hexagonal tungsten mononitride in P6_3mc / WC / DOS near EF (about ±0.2 eV) 0.685 states/eV per atom / Fermi-surface average of vF 3.944 10⁵ m/s
PdAuSn8 in C222 / LAK / DOS near EF (about ±0.2 eV) 0.387 states/eV per atom
rhombohedral AgCdO2 in R-3m / LAK / DOS near EF (about ±0.2 eV) 0.808 states/eV per atom / Fermi-surface average of vF 3.392 10⁵ m/s
orthorhombic TaNb2C3 in Immm, (001) in-plane biaxial strain of +1.5% / GGA-PBEsol / DOS near EF (about ±0.2 eV) 0.354 states/eV per atom / E_strain 10.66 meV/atom / half-trace of the in-plane stress tensor (compression negative) 9.757 GPa
trigonal HfW2CN2 in P3m1, under an applied pressure of 12 GPa / LDA / DOS near EF (about ±0.2 eV) 0.413 states/eV per atom
nickel / revPBE / DOS near EF (about ±0.2 eV) 1.731 states/eV per atom / Fermi-surface average of vF 2.717 10⁵ m/s / electron spin polarization in an energy window around EF -79.77 % / Voigt–Reuss–Hill shear modulus 88.58 GPa / Young's modulus E in the Hill approximation 228.7 GPa / C11 256.1 GPa [experimental value: shear modulus = 79.3 GPa (polycrystal), Young's modulus = 200 GPa (fcc, 298 K), C11 = 250.8 GPa (single crystal, 298 K)]
trigonal zirconium ditelluride in P-3m1 / r2SCAN+rVV10 / DOS near EF (about ±0.2 eV) 0.208 states/eV per atom / Fermi-surface average of vF 4.003 10⁵ m/s
orthorhombic Ti2MoN3 in Immm, under an applied pressure of 4 GPa / GGA-PBE / DOS near EF (about ±0.2 eV) 0.467 states/eV per atom
tetragonal HfZn2Ge in P4/mmm / GGA-PBE / DOS near EF (about ±0.2 eV) 0.389 states/eV per atom / Fermi-surface average of vF 6.869 10⁵ m/s
tetragonal Cu3S2 in P4mm / LDA / DOS near EF (about ±0.2 eV) 0.621 states/eV per atom
BePd in Pm-3m, on the lattice of BeCo / GGA-PBE / DOS near EF (about ±0.2 eV) 0.273 states/eV per atom / Fermi-surface average of vF 6.684 10⁵ m/s / Drude plasma energy ħω_p averaged over directions 7.710 eV / orientationally averaged ρλ figure of merit 8.744 10⁻¹⁶ Ω m²
B2 NiAl in Pm-3m / GGA-PBEsol / DOS near EF (about ±0.2 eV) 0.413 states/eV per atom / Fermi-surface average of vF 7.030 10⁵ m/s / Voigt–Reuss–Hill shear modulus 78.39 GPa / Young's modulus E in the Hill approximation 204.6 GPa / C11 223.8 GPa / C12 150.2 GPa [experimental value: shear modulus = 71.5 GPa (B2, 298 K), Young's modulus = 184 GPa (293 K), C11 = 211.5 GPa (single crystal), C12 = 143.2 GPa (B2)]
orthorhombic TiTaMo in Imma, sheared by +5.4% between the [100] and [001] axes / GGA-PBEsol / DOS near EF (about ±0.2 eV) 0.830 states/eV per atom / E_strain 7.370 meV/atom / τ_shear 2.693 GPa
tetragonal Lu6ZnInC2 in P4/mmm, sheared by +0.75% between the [001] and [110] axes / GGA-PBEsol / DOS near EF (about ±0.2 eV) 0.693 states/eV per atom / E_strain 0.228 meV/atom / τ_shear 0.468 GPa
hexagonal BaPtSn in P-6m2 / WC / DOS near EF (about ±0.2 eV) 0.806 states/eV per atom
cubic PbCrO3 in Pm-3m / PBEsol+U (remark: not the ground state) / DOS near EF (about ±0.2 eV) 0.427 states/eV per atom / electron spin polarization in an energy window around EF 93.70 % / Voigt–Reuss–Hill shear modulus 57.36 GPa / Young's modulus E in the Hill approximation 155.9 GPa / C11 220.9 GPa / C12 166.4 GPa
orthorhombic Fe2IrPd2Ni3 in Pmm2 / LDA / DOS near EF (about ±0.2 eV) 0.945 states/eV per atom / electron spin polarization in an energy window around EF -33.32 % / maximum site-projected spin moment 3.096 μB
rhombohedral TaNb2TiC3 in R3m / r2SCAN+SOC / DOS near EF (about ±0.2 eV) 0.515 states/eV per atom
LiC12, 2D form / LDA / DOS near EF (about ±0.2 eV) 0.169 states/eV per atom
orthorhombic PdCoSi in Amm2 / revPBE / DOS near EF (about ±0.2 eV) 0.724 states/eV per atom / electron spin polarization in an energy window around EF -42.55 % / maximum site-projected spin moment 0.866 μB
cubic MgNbO3 in Pm-3m / GGA-PBEsol / DOS near EF (about ±0.2 eV) 0.273 states/eV per atom
Zr5Al2C3 in R-3m / PBE+rVV10L / DOS near EF (about ±0.2 eV) 0.302 states/eV per atom
cubic ZrAg in Pm-3m / GGA-PBEsol / DOS near EF (about ±0.2 eV) 1.510 states/eV per atom / Fermi-surface average of vF 2.946 10⁵ m/s / E − E(P4/nmm) 148.3 meV/atom
trigonal TiMo3CN3 in P3m1, (0001) in-plane biaxial strain of -0.8% / vdW-DF-cx / DOS near EF (about ±0.2 eV) 0.300 states/eV per atom / E_strain 2.847 meV/atom / half-trace of the in-plane stress tensor (compression negative) -5.998 GPa